Compound, Symmetry, Case, Theory, Atomic volume [Å³ per atom], lab value
LaLiCu2Ni2, P-3m1, +2% biaxial strain in the (10-10) plane, DFT-r2SCAN, 16, -
BaAg4Sn, F-43m, -, DFT-PBEsol, 22, -
TlInF2, Amm2, -, DFT-r2SCAN, 22, -
Co2Se3, P21/m, -, PET-OMat-S (machine-learned potential), 17, -
PbHg2Se2Te, P3m1, -, DFT-PBEsol, 26, -
In6Al3GaP10, Pm, -, DFT-PBEsol, 23, -
Rh2O3(II)-type Fe2O3, -, -0.75% equibiaxial strain in (100), SevenNet-0 (machine-learned potential), 10, unstrained Fe2O3 (R-3c): volume 10.06 Å³/atom (diffraction)
gray As, R-3m, -, rev-vdW-DF2, 22, "volume 21.30 Å³/atom (4 K, diffraction)"
VMo3S7Se, P3m1, -, rVV10, 19, -
Hf2Ge, I4/mcm, -, DFT-HSE06, 19, -
Au2Mg3, R-3m, -, SevenNet-l3i5 (machine-learned potential), 20, -
NbW7, P4/mmm, "ε_[110] = +3.6%, uniaxial", r2SCAN+SOC, 16, -
Cu4Ge, P4/nbm, -, DFT-PBEsol, 13, -
RhPdO2 delafossite, -, "ε_[0001] = -0.8%, uniaxial", DFT-r2SCAN, 12, -
SrMgAl3, I-4m2, -, DFT-HSE06, 24, -
MgZnO2, Pna21, -, DFT-PBEsol, 12, -